Computed values

C₁₂H₃₂Br₂CuO₁₀ in P1̄ by r2SCAN+rVV10 → electron mass (at 2° from b) 3.4 m_e
defect chalcopyrite cadmium selenogallate by r2SCAN+rVV10 → electron mass (in the ab plane) 0.16 m_e, electron mass (along c) 0.23 m_e [observed: electron mass 0.14 m_e (single crystal, 13 K, analysis of measured exciton spectra)]
Bi₂IrCoHf₂ in Pm by r²SCAN → electron mass (at 12° from [101]) 0.17 m_e, electron mass (across that direction) 0.16 m_e
C13H15BrNO5Re in P-1 by r2SCAN+rVV10 → electron mass (at 20° from [110]) 8.1 m_e, electron mass (at 15° from [1−10]) 12 m_e, electron mass (at 21° from c) 36 m_e
AuP10 in P-1 by r2SCAN+rVV10 → electron mass (at 2° from [01−1]) 0.44 m_e, electron mass (at 3° from [1−1−1]) 0.87 m_e, electron mass (at 13° from a) 2.4 m_e
VMgN₂ in P2/c by r²SCAN → electron mass (at 3° from the normal to the ab plane) 0.72 m_e, electron mass (along b) 1.4 m_e, electron mass (at 3° from a) 1.7 m_e
Rb₃AgP₂O₈ in P1̄ by r²SCAN → electron mass (at 11° from a) 7.0 m_e, electron mass (at 18° from the normal to the ab plane) 16 m_e
KBa2ReO6 in P21/c by r²SCAN → electron mass (along b) 1.2 m_e, electron mass (at 3° from the normal to the bc plane) 1.2 m_e, electron mass (at 3° from c) 1.9 m_e
Al₂In₃F₉ in R3̄c by r²SCAN → electron mass (in the ab plane) 0.89 m_e, electron mass (along c) 0.90 m_e
V2Se9 in C2/c by r2SCAN+rVV10 → electron mass (at 7° from c) 0.66 m_e, electron mass (along b) 4.9 m_e, electron mass (at 7° from the normal to the bc plane) 7.1 m_e
AgSb₃S₅ in C2/m by r²SCAN → electron mass (along b) 0.17 m_e, electron mass (normal to the bc plane) 0.31 m_e, electron mass (along c) 1.8 m_e
Rb₂AsCl₅ in I4mm by r2SCAN+rVV10 → electron mass (in the ab plane) 1.1 m_e, electron mass (along c) 1.1 m_e
Re2O3(PO4)2 in Pnma by r²SCAN → electron mass (along a) 2.4 m_e, electron mass (along b) 3.0 m_e, electron mass (along c) 10 m_e
CrCeS₃ in Pnma by r²SCAN → electron mass (along b) 0.33 m_e, electron mass (along a) 0.83 m_e, electron mass (along c) 1.0 m_e
C₁₄H₁₂CoN₂O₁₀ in P1̄ by r2SCAN+rVV10 → electron mass (at 20° from a) 0.81 m_e, electron mass (at 28° from the normal to the ac plane) 2.0 m_e, electron mass (at 5° from [11−1]) 5.7 m_e
Pb₂BaCs₂Se₄ in C2/m by r2SCAN+rVV10 → electron mass (along b) 0.18 m_e, electron mass (normal to the ab plane) 0.58 m_e, electron mass (along a) 2.4 m_e